DFT results

Calculations on an isolated sheet of cadmium chloride (CdCl2) (two monolayers stacked with a 180° twist, chlorine above chlorine) with LDA yield a computed minimum direct band gap of 3.738 eV.
With LDA+SOC, we obtain for a sheet of WSSe (two layers, parallel, Se over S) (remark: doubtful) a valence band maximum below the vacuum level of 5.8 eV.
With PBE, we obtain for the V-Co compound VCo3 (space group I4/mmm, tetragonal) a total magnetic moment per atom of 0.5 Bohr magnetons per atom.
Calculations on a sheet of TiSe2 (two layers, parallel, Se over Ti) with PBE (remark: doubtful) yield an EA of 5.8 eV.
With PBEsol, we obtain for ordered TiTa0.5Nb0.5Ru2 (space group P4/mmm, tetragonal) (remark: doubtful) a N(E) within ~0.4 eV of EF of 0.804 states/eV per atom.
Calculations on Li2Ag4SnGe (space group P4/mmm) (1 + 1 superlattice) with LAK (remark: doubtful: it includes the strain energy of another functional's geometry) yield a formation energy of 0.0 eV atom⁻¹.
With PBEsol, we obtain for FeNiSeTe (space group P3m1, trigonal) (1/1 SL) a N(E) within ~0.4 eV of EF of 1.113 states/eV per atom, a spin polarization near the Fermi level of -42.11 % and a largest single-site spin moment (m_max) of 2.324 μB.
Calculations on BaCaZrNbO6 (space group Cm, monoclinic) (1/1 SL) with r2SCAN (remark: doubtful) yield a N(E) within ~0.4 eV of EF of 0.211 states/eV per atom.
Calculations on lanthanum rhodium arsenide (LaRhAs) (space group I41md, tetragonal) with LAK yield a N(E) within ~0.4 eV of EF of 0.526 states/eV per atom.
Calculations on ZrHfTiPdSi4 (space group Pm, monoclinic) (2/2 SL) with PET-OMat-S (machine-learned potential) yield a cell volume per atom of 16 Å^3/atom.
Calculations on alpha-Co (space group P63/mmc, hexagonal) with WC yield a N(E) within ~0.4 eV of EF of 1.001 states/eV per atom, a spin polarization near the Fermi level of -40.91 % and a largest single-site spin moment (m_max) of 1.611 μB. As measured, it has an ordered moment of 1.71 μB (powder, for Co).
With Stillinger-Weber (force field), we obtain for ordered Cd0.5Hg0.5Se0.25S0.25Te0.5 (space group Pmm2, orthorhombic) (1/1 SL) a bulk modulus of 48 GPa.
With PBE+D3, we obtain for ordered In0.5Ga0.25Al0.25As0.5P0.5 (space group Pmm2, orthorhombic) (2/2 SL) a direction-averaged hole mass mh (harmonic mean) of 0.153 m_0.
Calculations on the Co-Ni-Cu compound CoNiCu2 (space group P4mm, tetragonal) with PBE yield a total magnetic moment per atom of 0.5 Bohr magnetons per atom.
With PBEsol, we obtain for the Au-Ag-In-Sn compound AuAgInSn (space group P2/m, monoclinic) (2/2 SL) an avg. distance from Sn to its 6 NNs of 2.842 Å and an avg. distance from In to its 6 NNs of 2.835 Å.
Calculations on zirconium titanium palladium silicide (ZrTi2PdSi4) (space group Pm, monoclinic) with TPSS yield a N(E) within ~0.4 eV of EF of 0.594 states/eV per atom.
With PBE, we obtain for ordered Na0.5Li0.5AlS2 (space group P3m1, trigonal) (2/2 SL) a ρ of 2.002 g/cm3, an average nearest-neighbor distance of 2.280 Å, an a-axis lattice constant of 3.840 Å, a unit cell dimension c of 27.56 Å, an avg. distance from Li to its 3 NNs of 2.335 Å and an avg. distance from Na to its 3 NNs of 2.572 Å.
With MACE-MPA-0 (machine-learned potential), we obtain for Nb4CNO2 (space group R-3m, rhombohedral) (1/1 SL) (remark: doubtful: it relaxed to a cell whose proportions differ from the given one's by over 8%) a cell volume per atom of 11 Å^3/atom.
Calculations on Au2Bi2PNCl2 (space group R3m, rhombohedral) (2/2 SL) with rVV10 yield a ρ of 7.654 g/cm3, an average nearest-neighbor distance of 2.505 Å, an a-axis lattice constant of 4.058 Å, a unit cell dimension c of 84.68 Å, an avg. distance from P to its 4 NNs of 2.544 Å and an avg. distance from N to its 4 NNs of 2.299 Å.
With GW (G0W0@PBE), we obtain for ordered TiPtSi0.5Ge0.5 (space group P-4m2, tetragonal) (1/1 SL) a computed energy band gap of 1.3 eV.
With PBE, we obtain for ordered Mg0.25Zn0.25Cd0.5O (space group P-4m2, tetragonal) (2/2 SL) (remark: doubtful: it includes the strain energy of another functional's geometry) a formation energy of -1.5 eV atom⁻¹.
Calculations on ordered TaAs0.5P0.5 (space group Cm, monoclinic) with PBE yield a ρ of 11.59 g/cm3, an average nearest-neighbor distance of 2.555 Å, an a-axis lattice constant of 12.06 Å, a b lattice parameter of 3.392 Å, a unit cell dimension c of 6.827 Å and a β angle of the conventional unit cell of 106.3 °.
Calculations on CrMoN2 (space group P63/mmc) with PW91 (remark: doubtful: it includes the strain energy of another functional's geometry) yield a formation energy of -0.6 eV atom⁻¹.
With LDA, we obtain for In6PNAs4 (space group Pmm2, orthorhombic) (1/1 SL) a formation energy of -0.1 eV atom⁻¹.